First-principles data

Formula & Symmetry & System & measured & Method & Remark & Result \\
\hline
Ag2 Mg1 Mn1 O4 & P2/m & Ag$_{\mathrm{Mn}}^{×}$, pure-element reservoirs, 32-atom supercell & - & hybrid DFT (HSE06) & doubtful: it includes the strain energy of another functional's geometry & E$_{f}$ 7.00 eV \\
S2 Zr1 & P2$_{1}$/m & (100) facet, film thickness 14.4 Å & S2 Zr1 (P-3m1): ionisation energy 6.9 eV (single crystal, (001) face, photoemission threshold) & DFT (PBEsol) & - & VBM depth below vacuum 5.95 eV \\
Cu4 Si2 Ti3 & P-62m & - & - & hybrid DFT (HSE06) & doubtful: it includes the strain energy of another functional's geometry & heat of formation -0.41 eV/atom \\
Au1 Cu2 Zn1 & I-4m2 & (100) facet, film thickness 5.6 Å & - & DFT (PBEsol) & - & calculated E$_{g}$ 0.00 eV \\